Mn2CuF6 [P321, trigonal] by r²SCAN → net magnetic moment μ 0.63 μB per atom
α-Li3N by r²SCAN → r2SCAN high-frequency relative permittivity 5.11
orthorhombic SiAs2 [Pbam, orthorhombic] by r²SCAN+rVV10 → net magnetic moment μ 0.00 μB per atom
tetragonal scheelite BiVO4 [I41/a] by r²SCAN+rVV10 → calculated density 7.13 g/cm3, formation energy ΔEcp relative to the most competing phases -76 meV per atom, E_coh per atom 5.32 eV/atom; vs measured: BiVO4 (pucherite, Pbcn): density 6.63 g/cm³ (calculated from unit cell, X-ray)
NiS3 [P2_1, monoclinic] by GGA-PBE → formation enthalpy -0.19 eV/atom
CrMnF5 [C2/c, monoclinic] by r²SCAN+U (remark: the magnetic order is undecided) → net magnetic moment μ 1.14 μB per atom
AuCaLiGe [F-43m, cubic] by r²SCAN → calculated density 7.09 g/cm3, formation energy ΔEcp relative to the most competing phases 113 meV per atom, E_coh per atom 3.29 eV/atom, total DOS at the Fermi energy 0.038 per eV per atom
TiCu2Cs2Se4 [P4_2/mcm, tetragonal] by HSEsol → theoretical band gap Eg 2.17 eV
La2ZnNiO5 [Ima2] by r²SCAN+U → formation enthalpy -2.63 eV/atom
zinc-blende HgS, (1 1 0) surface by GGA-PBE → surface energy per unit area 0.17 J/m^2
Pt3FeV2 [C2/m, monoclinic] by r²SCAN → formation enthalpy -0.56 eV/atom
NaAgF4 [C2/m] by r²SCAN → calculated density 4.24 g/cm3, formation energy ΔEcp relative to the most competing phases 18 meV per atom, E_coh per atom 3.12 eV/atom; vs measured: NaAgF4 (KBrF4 type, I4/mcm): density 4.23 g/cm³ (powder, X-ray density)
NaOH·2H2O [Pmm2, orthorhombic] by r²SCAN+rVV10 → formation enthalpy -1.20 eV/atom
TlLi4I5 [I4/m, tetragonal] by r²SCAN+rVV10 → formation enthalpy -1.19 eV/atom
Cu2Li3O4 [C2/m, monoclinic] by r²SCAN → calculated density 4.04 g/cm3, formation energy ΔEcp relative to the most competing phases 5 meV per atom, E_coh per atom 4.08 eV/atom, total DOS at the Fermi energy 0.26 per eV per atom
Fe4ThSi4 [I4/mmm, tetragonal] by r²SCAN → volume 13.2 Å³/atom
NaGeVO5 [C2/c, monoclinic] by r²SCAN → net magnetic moment μ 0.00 μB per atom
Sm3Y3MoTe2 [P-62m] by r²SCAN → volume 28.6 Å³/atom
ScTlF4 [P4/mbm, tetragonal] by r²SCAN+rVV10 → volume 16.3 Å³/atom
K2ZrB2O6 [R-3m, rhombohedral] by r²SCAN → calculated density 3.37 g/cm3, formation energy ΔEcp relative to the most competing phases -33 meV per atom, E_coh per atom 6.19 eV/atom
AgCuS [Cmcm] by GGA-PBE → volume 19.2 Å³/atom; vs measured: volume 18.00 Å³/atom (diffraction)
FeCo2O4 spinel by r²SCAN → calculated density 5.67 g/cm3, formation energy ΔEcp relative to the most competing phases 53 meV per atom, E_coh per atom 5.04 eV/atom, total DOS at the Fermi energy 0.51 per eV per atom
Cd5Mg3B4 [P-6m2, hexagonal] by r²SCAN → calculated density 6.16 g/cm3, formation energy ΔEcp relative to the most competing phases 18 meV per atom, E_coh per atom 3.03 eV/atom, total DOS at the Fermi energy 0.22 per eV per atom
InGeTe [R-3m] by HSE → theoretical band gap Eg 0.00 eV
BaCs5As2I [Cccm, orthorhombic] by GGA-PBE → formation enthalpy -0.71 eV/atom
Fe2CuNa2O6 [C2, monoclinic] by r²SCAN+U → net magnetic moment μ 0.00 μB per atom
FeBa2RaO5 [I4/mcm, tetragonal] by r²SCAN → formation enthalpy -2.48 eV/atom
Mn6Ge11O28 [P-1] by r²SCAN+U+rVV10 → volume 10.8 Å³/atom
Au2TlI3 [P-42_1m, tetragonal] by HSE → theoretical band gap Eg 1.71 eV
Ir3Hf3Ge2 [Cmcm, orthorhombic] by GGA-PBE → formation enthalpy -0.72 eV/atom
POBrCl4 [Cm] by optB86b-vdW → calculated density 2.20 g/cm3, formation energy ΔEcp relative to the most competing phases 55 meV per atom
GaCrWO6 [Pbcn] by r²SCAN+U → calculated density 7.23 g/cm3, formation energy ΔEcp relative to the most competing phases 28 meV per atom